Computed values

MS2 run on WMoSe2Te2 (P3m1), -2% biaxial strain in the (0001) plane finished: hole eff. mass (directional harmonic avg.) = 1.647 m_0
PBE0 run on alpha-quartz silica finished: theoretical energy band gap = 8.3 eV [experiment: band gap = 8.9 eV (hexagonal, direct)]
MEAM (force field) run on w-aluminum nitride, (0001) in-plane biaxial strain of -1% finished: lowest Γ-point phonon frequency excluding acoustic modes (imaginary reported as negative) = 182.7 cm⁻¹
LDA run on RhCoAl₂ (P4/mmm, No. 123) finished: density of states within about 0.2 eV of the Fermi energy = 0.436 states/eV per atom, Fermi-surface average of vF = 3.085 10⁵ m/s, largest local magnetic moment (spin contribution) = 0.000 Bohr magnetons
PET-OMat-S (machine-learned potential) run on Hf₃Co₃Ge₂Si (P-6, No. 174) finished: Voigt–Reuss–Hill shear modulus = 78.40 GPa, E_VRH = 203.7 GPa, elastic stiffness coefficient c11 = 247.2 GPa, elastic stiffness coefficient c12 = 110.7 GPa, elastic stiffness coefficient c13 = 140.1 GPa, elastic stiffness coefficient c33 = 248.7 GPa
revPBE+U run on MgSnZn₂O₄ (C2/m, No. 12), under an applied pressure of 4 GPa finished: theoretical energy band gap = 0.8 eV
PBE+D3(BJ) run on VPt3Se8 (P-3m1), +1% uniaxial strain along [1-100] finished: V/N = 20 Å^3/atom
PBEsol run on Si3Ge2Sn (P3m1) (remark: without LO-TO splitting) finished: ω_max(Γ) = 443 cm⁻¹
PBEsol run on BaSrNb₂O₆ (P4/mmm, No. 123), shear strain of +6.75% between the [110] and [001] directions finished: density of states within about 0.2 eV of the Fermi energy = 0.250 states/eV per atom, total energy per atom referenced to zero strain = 13.70 meV/atom, stress in shear = 4.912 GPa
PET-OMAD-S+D3(BJ) (machine-learned potential) run on WSSe (P-6m2, No. 187) finished: V/N = 18 Å^3/atom
PBE run on 4H-germanium, under an applied pressure of 3 GPa finished: relative change in volume ΔV/V0 = -4.344 %
r2SCAN run on BaHg (Pm-3m, No. 221) (remark: without LO-TO splitting) finished: ω_max(Γ) = 72 cm⁻¹
PBE run on layered lithium cobalt oxide, (0001) in-plane biaxial strain of +2% finished: theoretical direct gap Eg,dir = 1.021 eV
PBE run on Cr₂Mn₃B₂ (C2/c, No. 15) finished: unit-cell parameter a = 11.47 Å, cell length b = 4.441 Å, c-axis length = 5.270 Å, conventional unit-cell parameter β = 97.00 deg
AM05 run on manganese (Mn) (Fm-3m, No. 225), under an applied pressure of 2 GPa (remark: doubtful) finished: density of states within about 0.2 eV of the Fermi energy = 1.426 states/eV per atom, Fermi-surface average of vF = 4.165 10⁵ m/s
PBEsol run on B2 ScAg (Pm-3m, No. 221) finished: density of states within about 0.2 eV of the Fermi energy = 0.826 states/eV per atom, Fermi-surface average of vF = 4.466 10⁵ m/s, melting temperature = 1512 K [experiment: melting point = 1503 K]
PBEsol run on ordered W₀.₅Mo₀.₅Si₂ (C2/m, No. 12), (001) in-plane biaxial strain of -3% finished: unit-cell parameter a = 8.197 Å, cell length b = 3.102 Å, c-axis length = 6.462 Å, crystal density = 8.514 g/cc, average nearest-neighbor distance = 2.538 Å, shortest Mo–X distance (X in the first shell) = 2.549 Å
LDA (VWN) run on Ba₂ZrPbO₆ (P4/mmm, No. 123), [001] axis strained uniaxially by +3% (remark: doubtful: the gap is so narrow that the bands may be inverted) finished: hole eff. mass (directional harmonic avg.) = 1.551 m_0
MACE-MPA-0 (machine-learned potential) run on Fe₄CoPtNi₄ (Pm, No. 6) finished: bulk modulus B = 183 GPa
HSE06 run on zinc oxide (ZnO), 2D sheet finished: theoretical energy band gap = 2.2 eV
PBEsol run on AlInGa₂O₆ (P-3m1, No. 164), (0001) in-plane biaxial strain of -0.5% finished: V/N = 11 Å^3/atom
PBE run on HfGeO4 (Pnc2) finished: lowest Γ-point phonon frequency excluding acoustic modes (imaginary reported as negative) = 94.13 cm⁻¹, mean high-frequency relative permittivity = 4.773, static refractive index n(0) averaged over directions = 2.185
PBE+U run on Mg₃MnSi₂O₈ (P2₁/c, No. 14) finished: V/N = 11 Å^3/atom
r²SCAN+rVV10 run on PtSSe (P2₁/m, No. 11), in the unit cell of HfSSe finished: theoretical direct gap Eg,dir = 1.194 eV